DFT results

* willemite-II Si3N4 in I-43d: DFT-PBE formation enthalpy -1.08 eV/atom; vs observed: Si3N4 (β, P63): formation enthalpy = -852 kJ/mol
* orthorhombic Al₃As₂Ga₃P₄ in Pmm2: GFN1-xTB (tight binding) modulus of rigidity (Hill average) 33.94 GPa, E_Hill 86.35 GPa
* cubic BaO₆SrZr₂ in Fm3̄m, lattice parameters set to BaSrTi₂O₆ values: DFT-PBEsol bulk modulus K 319 GPa
* orthorhombic AlAsIn₂Sb₂ in Imm2: GLLB-SC computed Eg 0.45 eV
* monoclinic Bi₂Sc₂Se₃Te₃ in Cm, external pressure of 6 GPa: PBE+D3(BJ) unit-cell edge length b 3.772 angstrom, c 8.949 angstrom, density 7.847 g/cm^3, average nearest-neighbor distance 2.794 angstrom, relative change in volume ΔV/V0 -16.37 %
* trigonal Ge₄Hf₃Sn in P3m1: PET-MAD-S 1.6 (machine-learned potential) formation enthalpy 0.13 eV/atom
* LiPtGa2 in Fm-3m: PW91 volume 14.8 A^3/atom; vs observed: volume = 13.87 Å³/atom (diffraction)
* tetragonal CoNiSi₄ in P4/mmm, uniaxially strained by -0.75% along [001]: PET-MAD-S 1.6 (machine-learned potential) volume 12.6 A^3/atom
* monoclinic Co₃RuSi₈ in C2/m: GFN1-xTB (tight binding) bulk modulus K 161 GPa
* CdCl2 in R-3m: rVV10 volume 25.3 A^3/atom; vs observed: volume = 24.94 Å³/atom (diffraction)
* SiO2 in Ima2, +2.25% biaxial strain in the (100) plane: DFT-PBE me* 1.56 m₀; vs observed: SiO2 (amorphous): electron mass = 0.5 m_e (film, tunnelling effective mass, thermally grown thin oxide, Fowler-Nordheim tunnelling)
* NbN in P63mc: BLYP (remark: doubtful: it includes the strain energy of another functional's geometry) formation enthalpy -0.98 eV/atom; vs observed: NbN (phase not stated): formation enthalpy = -59 kcal/mol (298 K)